First-principles data

PET-OMat-S (machine-learned potential) gives breithauptite (nickel monoantimonide) (P63/mmc) (+0.75% equibiaxial strain in (0001)) an E_strained − E_unstrained of 0.854 meV atom⁻¹ and an average in-plane stress (tensile positive) of 1.050 GPa.
DFT-LDA gives Zn2PBr (P3m1) (remark: without LO-TO splitting) a highest Γ-point phonon frequency of 378 cm⁻¹.
r²SCAN gives Sr2Mn2O5 (Pbam) (+1.5% equibiaxial strain in (010)) (remark: not the ground state) a net magnetization of 0.89 μB/atom.
GW (G0W0 from PBE) predicts that Mg2SnSiN4 (I-4) has a theoretical minimum direct band gap of 3.909 eV.
GGA-PBE predicts that Ag (Fm-3m) has an elastic modulus C44 of 45.91 GPa, a Poisson's ratio νH in the Hill approximation of 0.365, a speed of sound (longitudinal, polycrystalline) of 3.487 km/s, a polycrystalline transverse sound velocity of 1.606 km/s and a Debye temperature derived from elastic moduli of 205.7 K. In the lab, it shows a C44 of 46 GPa (single crystal, 300 K), a Poisson's ratio of 0.37 (fcc, annealed), a longitudinal speed of sound of 3.6 km/s (approximate), a transverse speed of sound of 1.66 km/s (polycrystal) and a Debye temperature of 225 K (fcc).
GGA-PBE gives Li4SnO4 (I4/m) a mean atomic volume of 11.8 Å³ per atom.
PET-MAD-S 1.6 (machine-learned potential) predicts that tin monophosphide (F-43m) has an E_form of 0.27 eV/atom.
r²SCAN predicts that sodium octafluoroprotactinate (I4/mmm) (+1.2% [001] uniaxial strain) has an a-axis length of 5.411 Å, a cell length c of 10.95 Å, a crystal density of 4.684 g/cm³, a mean NN distance of 2.258 Å, a smallest first-neighbour distance of protactinium of 2.209 Å and a largest Pa–ligand distance in the first coordination shell of 2.209 Å. When unstrained Na3PaF8 (I4/mmm) is measured, a = 5.441, c = 10.848 Å (100 K, diffraction).
r²SCAN gives Al2NP (P-4m2) (on the lattice of Ga2NP) a theoretical band-gap energy of 1.64 eV.
GGA-PBE gives InGaAlN3 (P3m1) (+1.5% biaxial strain in the (0001) plane) a hole eff. mass (directional harmonic avg.) of 0.514 mₑ.
PET-OMAD-S (machine-learned potential) predicts that Y2HfTiO7 (Cm) (-0.5% equibiaxial strain in (100)) has an E_strained − E_unstrained of 0.289 meV atom⁻¹ and an average in-plane stress (tensile positive) of -0.583 GPa.
PET-OMat-S (machine-learned potential) predicts that tungsten(VI) sulfide (P4/ncc) (at 6 gigapascals) (remark: doubtful) has a mean atomic volume of 20.5 Å³ per atom.
GGA-PBE predicts that B3PAsSb (P3m1) has a polycrystalline transverse sound velocity of 4.771 km/s and a Debye temperature derived from elastic moduli of 637.7 K.
r²SCAN gives Pd3Fe (P4/mmm) (remark: not the ground state) a near-Fermi-level density of states (DOS, window half-width ≈ 0.4 eV) of 0.786 states/eV per atom and a largest atomic spin magnetic moment of 3.634 μ_B. Measurements on Pd3Fe (Pm-3m) find an ordered moment of 3 μB (for Fe, atomically ordered, neutron diffraction).
SevenNet-l3i5 (machine-learned potential) predicts that aluminum orthoniobate (P21) has a lowest zone-center optical phonon frequency (negative if imaginary) of 122.4 cm⁻¹.
GGA-PBE gives NaAgCl2 (P4/mmm) a theoretical band-gap energy of 1.28 eV.
GGA-PBE predicts that Ag2TaNbO6 (Cm) has a mean atomic volume of 12.8 Å³ per atom.
DFT-LDA gives WSSe (Cm) a hole eff. mass (directional harmonic avg.) of 0.728 mₑ.
GW (G0W0 from LDA) gives WMoS4 (P-6m2) (+2.4% biaxial strain in the (0001) plane, other dimensions held) a theoretical band-gap energy of 1.03 eV. In the lab, unstrained WMoS4 (alloy, P63/mmc) shows a band gap of 1.4 eV (photoluminescence at ambient conditions).
PET-OMAD-S (machine-learned potential) gives GaAlSb2 (C2/m) an E_form of 0.04 eV/atom.
GGA-PBEsol gives A-type Y2O3 (P-3m1) a hole eff. mass (directional harmonic avg.) of 0.874 mₑ.
MACE-MPA-0 (machine-learned potential) predicts that rhombohedral barium metatitanate has an E_form of -3.23 eV/atom. As measured, BaTiO3 (P4mm) has a formation enthalpy of -1660 kJ/mol (298 K, Barin's thermochemical tables).
DFT-LDA predicts that magnesium monosulfide (F-43m) has a theoretical band-gap energy of 3.39 eV.
rSCAN gives FeAl2O4 (Fd-3m) (+2% uniaxial strain along [110]) a theoretical minimum direct band gap of 0.583 eV.
Stillinger-Weber (force field) predicts that ordered Cd0.5Zn0.5S (P3m1) (+1% [11-20] uniaxial strain) has a mean atomic volume of 22.3 Å³ per atom.
GGA-PBEsol predicts that Cd4SSeTe2 (Pm) (-3% equibiaxial strain in (001)) has a lowest zone-center optical phonon frequency (negative if imaginary) of 12.85 cm⁻¹.
GGA-PBE predicts that InAlAsSb (Pm) has a lowest zone-center optical phonon frequency (negative if imaginary) of 42.23 cm⁻¹.
MACE-MPA-0 (machine-learned potential) predicts that Mg3CdZn2Se6 (P3m1) (sheared by +1.12% between the [1-100] and [0001] axes) has an E_strained − E_unstrained of 0.159 meV atom⁻¹ and a shear stress of 0.171 GPa.
PBE0@PBE predicts that lithium bismuthate (R-3c) has a theoretical band-gap energy of 2.19 eV. Experimentally, LiBiO3 (Pccn) has an optical gap of 1.8 eV (diffuse reflectance).
PBE+D3 predicts that AlGa3B4N4P4 (P-6m2) (+3% equibiaxial strain in (0001)) (remark: doubtful: the gap is so narrow that the bands may be inverted) has a hole eff. mass (directional harmonic avg.) of 1.131 mₑ.
GGA-PBEsol gives a sheet of VHfS2Se2 (remark: doubtful) a work function Φ of 5.42 eV.
GGA-PBE predicts that Mo4AlSe8 (R3m) has a largest atomic spin magnetic moment of 0.224 μ_B and an energy relative to the F-43m phase of -4.40 meV atom⁻¹.